Task: estimate the PET-OMat-S (machine-learned potential) result for ordered In₀.₅Ga₀.₅N (space group P4/mmm, #123).
Answer: heat of formation 0.21 eV/atom

Task: estimate the Tersoff (force field) result for GeSi7 (space group R3m) (-1.5% uniaxial strain along [0001]).
Answer: ΔE vs. the undeformed cell 2.402 meV per atom and uniaxial stress (tension positive) -2.519 GPa

Q: What does PBE+U give for Ca1 Cr1 O5 Sn1 (space group C2/c, #15)?
A: The heat of formation is -2.31 eV/atom.

Q: What does PBE give for ordered Ga₀.₅Al₀.₅P (space group R3m, #160)?
A: The volumetric mass density is 3.154 g/cc, the mean NN distance is 2.383 Å, the lattice parameter along the a axis is 3.895 Å, the lattice parameter c is 19.08 Å and the P-site bond length averaged over the 4 nearest neighbours is 2.385 Å.

Q: What does r²SCAN give for hexagonal antiperovskite NaBa₃N (shear strain of +1.5% between the [0001] and [11̄00] directions)?
A: The mean NN distance is 3.030 Å.

Task: estimate the PBE+D3 result for Cu2GaAlO4 (space group P2/m) (at 10 GPa).
Answer: conduction-band effective mass 0.56 m0

Task: estimate the PBE result for NiAs2 (space group C2/c) (+3% uniaxial strain along [001]).
Answer: volume per atom 18.3 Å³/atom
Experimentally, unstrained NiAs2 (Pnnm) has a volume of 16.29 Å³/atom (diffraction).

Q: What does r²SCAN give for Ag5PdSn2 (space group Pmm2)?
A: The volume per atom is 18.3 Å³/atom.